{"compound": "Co3Ga2Ge", "space_group": "#65", "system": "treated as non-magnetic", "method": "PBEsol", "V/N [Å³ per atom]": 11.6}
{"compound": "Mg3SnSi2O8", "space_group": "#12", "method": "SevenNet-0 (machine-learned potential)", "V/N [Å³ per atom]": 12.6}
{"compound": "TiFeAs", "space_group": "P-62m", "method": "MS1", "V/N [Å³ per atom]": 13.2}
{"compound": "Hg2Be3Se3Te2", "space_group": "Cm", "system": "+1% uniaxial strain along [010]", "method": "SevenNet-0 (machine-learned potential)", "V/N [Å³ per atom]": 24.1}
{"compound": "Ni12AlP3", "space_group": "#123", "system": "(100) plane strained biaxially by -0.8%", "method": "r²SCAN", "V/N [Å³ per atom]": 10.4}
{"compound": "KNaCu2C4", "space_group": "P4/mmm", "method": "r²SCAN", "V/N [Å³ per atom]": 20.1}
{"compound": "AgPd2Zn", "space_group": "#225", "system": "Fm-3m starting geometry", "method": "rMS-RPBEl", "V/N [Å³ per atom]": 15.0}
{"compound": "iron(II) sulfide", "space_group": "#187", "system": "at 6 gigapascals", "method": "LDA", "remark": "not the ground state", "V/N [Å³ per atom]": 11.7, "experiment": "FeS (P-62c) at ambient pressure: volume 15.08 Å³/atom (294 K, diffraction)"}
{"compound": "SnBi4S7", "space_group": "#8", "system": "-4.5% strain applied along the [100] axis", "method": "PBEsol", "V/N [Å³ per atom]": 24.5}
{"compound": "Y2ZnIn", "space_group": "#123", "method": "r²SCAN", "V/N [Å³ per atom]": 24.5}
{"compound": "LiZn2ScO4", "space_group": "#82", "method": "HSE06", "V/N [Å³ per atom]": 12.1}
{"compound": "RuIn3", "space_group": "#136", "method": "PET-OMAD-S (machine-learned potential)", "V/N [Å³ per atom]": 22.0}
{"compound": "Ti2WGa2", "space_group": "#127", "method": "PET-OMat-S (machine-learned potential)", "V/N [Å³ per atom]": 15.9}
{"compound": "PbRhO3", "space_group": "#194", "method": "WC", "V/N [Å³ per atom]": 13.2}
{"compound": "La2ScO2", "space_group": "#139", "method": "PBEsol", "V/N [Å³ per atom]": 26.0}
{"compound": "CsCl-type lead telluride", "system": "at 3 gigapascals", "method": "PBEsol", "V/N [Å³ per atom]": 28.2, "experiment": "PbTe (Fm-3m) at ambient pressure: volume 29.18 Å³/atom (diffraction)"}
{"compound": "Fe2Co", "space_group": "#164", "system": "(0001) plane strained biaxially by -1.2%", "method": "r²SCAN", "V/N [Å³ per atom]": 11.3}
{"compound": "SrMg2Hg6", "space_group": "#71", "method": "r²SCAN", "V/N [Å³ per atom]": 24.9}
{"compound": "HfZr2CoNi2Al3", "space_group": "#38", "system": "(001) plane strained biaxially by +1%", "method": "PBEsol", "V/N [Å³ per atom]": 15.5}
{"compound": "titanium dioxide", "space_group": "#194", "system": "at 6 gigapascals", "method": "PBEsol+U", "V/N [Å³ per atom]": 23.4, "experiment": "TiO2 (P42/mnm) at ambient pressure: volume 10.40 Å³/atom (diffraction)"}
{"compound": "magnesium orthosilicate", "space_group": "#122", "method": "rigid-ion Morse (force field)", "V/N [Å³ per atom]": 11.6, "experiment": "Mg2SiO4 (Pnma): volume 10.34 Å³/atom (diffraction)"}
{"compound": "Nb3MoAl2C2", "space_group": "#156", "method": "HSE12s", "V/N [Å³ per atom]": 14.0}
{"compound": "Pb2CaNP", "space_group": "P4/mmm", "method": "PBEsol", "V/N [Å³ per atom]": 22.2}
{"compound": "Ti6NiS2", "space_group": "#189", "method": "r²SCAN", "V/N [Å³ per atom]": 14.5}